Calculated properties

Task: estimate the GFN1-xTB (tight binding) result for Si$_{3}$C$_{2}$Ge (P3m1) (remark: doubtful: it relaxed to a cell whose proportions differ from the given one's by over 8%; without LO-TO splitting).
Answer: highest optical phonon frequency at Γ 704 cm⁻¹

Q: What does DFT (LDA) give for TaVS5 (Pmm2) (at 6 GPa)?
A: The cell volume per atom is 18.8 Å³/atom.

Task: estimate the PET-OMat-S (machine-learned potential) result for WNbSi$_{2}$ (R$\bar{3}$m).
Answer: heat of formation 0.15 eV per atom

Task: estimate the GFN1-xTB (tight binding) result for Mo$_{2}$S$_{3}$Se (Imm2) (+1.5% biaxial strain in the (001) plane) (remark: doubtful: it relaxed to a cell whose proportions differ from the given one's by over 8%).
Answer: cell volume per atom 18.9 Å³/atom

Q: What does DFT-PBE give for rocksalt CrN (Fm$\bar{3}$m) (remark: not the ground state)?
A: The net magnetization is 1.25 μ_B/atom.

Q: What does hybrid DFT (HSE06) give for rhombohedral BiFeO$_{3}$ (R3c) (at 10 GPa)?
A: The calculated energy band gap is 3.17 eV.

Q: What does DFT-PBEsol give for In3GaPAs3 (Pm) (+2.4% biaxial strain in the (100) plane, other dimensions held)?
A: The strain energy is 11.72 meV atom⁻¹ and the mean in-plane stress σ$_{∥}$ (positive = tensile) is 2.889 GPa.

Task: estimate the PBE+D3(BJ) result for ReVS₄ (P-3m1, No. 164) (+1.5% equibiaxial strain in (0001)).
Answer: net magnetization 0.11 μ_B/atom

Task: estimate the DFT-PBEsol result for a two-dimensional crystal of InS (on the lattice of InSe) (remark: without LO-TO splitting).
Answer: highest optical phonon frequency at Γ 264 cm⁻¹

Q: What does HSE06@PBE give for a two-dimensional crystal of ZrPtS$_{2}$Se$_{2}$ (+0.8% biaxial strain in its plane)?
A: The calculated direct band gap is 1.839 eV.

Q: What does DFT-PBEsol give for RhCu$_{3}$ (Cmme) (at 4 GPa)?
A: The D(E) averaged from about 0.2 eV below to about 0.2 eV above E$_{F}$ is 0.705 states/eV per atom.

Task: estimate the DFT (r2SCAN) result for Na$_{2}$SrSiS$_{4}$ (P$\bar{4}$2$_{1}$m) (remark: doubtful).
Answer: directional harmonic mean hole mass ⟨1/m$_{h}$*⟩⁻¹ 4.949 mₑ

Task: estimate the DFT-PBE result for AlAs (-0.5% biaxial strain in the (001) plane).
Answer: cell volume per atom 23.4 Å³/atom
When unstrained AlAs (F-43m) is measured, the volume is 22.67 Å³/atom (diffraction).

Task: estimate the DFT (LDA) result for CdInGaTe$_{4}$ (P222).
Answer: cell volume per atom 31.7 Å³/atom

Q: What does mBJ give for In$_{2}$GaAl$_{3}$N$_{6}$ (Cm)?
A: The calculated direct band gap is 2.560 eV.

Q: What does DFT-PBE give for LiLaVO$_{4}$ (P4/nmm) (no spin)?
A: The cell volume per atom is 12.0 Å³/atom.